Formula  Space group  Theory  ΔEf [eV atom⁻¹]  measured
tetragonal Mg7Al16SnGe8N32  I-42m  r²SCANh  -1.1  -
monoclinic Pb15CuS48  Cm  r²SCAN+rVV10  -0.2  -
4Hb-TaS2  P6_3/mmc  r2SCAN  -1.2  TaS2 (phase not stated): formation enthalpy -354 kJ/mol (298.15 K)
orthorhombic Ag5In2  Cccm  r2SCAN  0.0  -
tetragonal ZrNi2Si3  I4/mmm  r2SCAN  -0.7  -
Cu2ZnSiSe2S2  C2  r²SCAN+rVV10  -0.6  -
tetragonal TiCu4  I4/m  r2SCAN  -0.1  TiCu4 (Pnma): formation enthalpy -27.65 kJ/mol (calorimetry)
monoclinic La12Sb3PO28  C2/m  r²SCANh  -3.2  -